beryllium imide (P4/nmm, no. 129) by rev-vdW-DF2 => volume 7.2 Å³/atom
GaTeCl (P1, no. 1) by r2SCAN+D4 => volume 29.7 Å³/atom; vs measured: GaTeCl (Pnnm): volume 28.80 Å³/atom (diffraction)
Sr₄GaGe₃ (Pmm2, no. 25) by r2SCAN meta-GGA => volume 29.4 Å³/atom
Na3Ag3Sb2 (R-3m) by DFT (PBE) => volume 26.5 Å³/atom
LaTe2 (P21/c) by r2SCAN meta-GGA => volume 32.6 Å³/atom; vs measured: LaTe2 (P4/nmm): volume 31.74 Å³/atom (diffraction)
Cs₂PbBi₂Te₅ (R3m, no. 160) by r2SCAN+rVV10 => volume 39.3 Å³/atom
LiRhBi (F-43m) by r2SCAN meta-GGA => volume 20.1 Å³/atom
CsNi2Te2 (I4/mmm) by r2SCAN meta-GGA => volume 27.1 Å³/atom
SrPd₃B₂ (P6/mmm, no. 191) by r2SCAN meta-GGA => volume 14.4 Å³/atom
BaCaNCl (R3̄m, no. 166), non-spin-polarized by r2SCAN+rVV10 => volume 22.6 Å³/atom
LaAg2 (Imma) by r2SCAN meta-GGA => volume 24.4 Å³/atom
MgTiN₂ (Cm, no. 8) by r2SCAN meta-GGA => volume 9.8 Å³/atom
Y₄MgGe₃ (P3̄1m, no. 162) by r2SCAN meta-GGA => volume 24.0 Å³/atom
PtSbSe (R3, no. 146) by r2SCAN meta-GGA => volume 21.7 Å³/atom
KNa2AuO2 (Pnnm) by r2SCAN meta-GGA => volume 17.9 Å³/atom; vs measured: volume 18.71 Å³/atom (diffraction)
Cs3In4Ga5 (I-4m2) by r2SCAN meta-GGA => volume 30.0 Å³/atom
Bi₂Ti₂Po₂S₃ (P6̄m2, no. 187) by DFT-LDA => volume 23.0 Å³/atom
NaTa₂Nb₂O₆ (P4/mmm, no. 123) by r2SCAN+rVV10 => volume 12.5 Å³/atom
LiScSe₂ (Pmmn, no. 59) by r2SCAN meta-GGA => volume 20.8 Å³/atom
V₁₄OsSb (R3̄m, no. 166) by r2SCAN meta-GGA => volume 13.7 Å³/atom
ScMg2Ga2Al5 (Cmmm) by r2SCAN meta-GGA => volume 17.5 Å³/atom
KYI3 (P6322) by r2SCAN meta-GGA => volume 45.7 Å³/atom
Li₄MgP₂ (Pmm2, no. 25) by r2SCAN meta-GGA => volume 15.4 Å³/atom
Sc₂TcH₂ (I4/mmm, no. 139) by DFT (PBE) => volume 12.4 Å³/atom
SrGaN (P4/nmm, no. 129) by r2SCAN meta-GGA => volume 18.7 Å³/atom
potassium metatitanate (Cmcm, no. 63) by r2SCAN+rVV10 => volume 15.6 Å³/atom
Mn2SnS4 (Cmmm) by r2SCAN+rVV10 => volume 19.8 Å³/atom
Tl2S (P42/mnm) by rev-vdW-DF2 => volume 46.1 Å³/atom; vs measured: Tl2S (R3): volume 28.91 Å³/atom (diffraction)
CsLuHg4 (P6/mmm) by r2SCAN meta-GGA => volume 31.0 Å³/atom
Cr₂SeS (C2, no. 5) by r2SCAN meta-GGA => volume 18.1 Å³/atom
La₂(CN₂)₃ (R3̄c, no. 167) by r2SCAN meta-GGA => volume 19.4 Å³/atom
TaNiSi (Pnma) by r2SCAN meta-GGA => volume 13.2 Å³/atom